Simulation summary

Q: What does PBE give for Ba₂O₆SnTi (P4/mmm)?
A: The calculated electronic band gap is 1.7 eV.

Task: estimate the HSE06@PBE result for T1-phase NaNbO3 (Cmcm).
Answer: calculated electronic band gap 3.5 eV
When NaNbO3 (Pbcm) is measured, the band gap is 3.78 eV (295 K, spectroscopic ellipsometry).

Q: What does GW (G0W0@PBE) give for AlO₄Ta (P4̄m2)?
A: The calculated electronic band gap is 4.6 eV.

Task: estimate the SCAN result for HfO₄Ti (Pmn2₁) (20 GPa).
Answer: calculated electronic band gap 3.0 eV
Experimentally, HfO4Ti (orthorhombic, Pbcn) has an optical gap of 3.42 eV (film, annealed, indirect allowed transition, XPS Hf:Ti 0.38:0.62, optical absorption).